Computed values

In the lab, Ga2AlN3 (alloy, P63mc) shows a band gap of 4.09 eV (film, photoluminescence peak). B3LYP gives Ga2AlN3 (P3m1) (+1.5% uniaxial strain along [11-20]) a calculated band gap of 4.18 eV.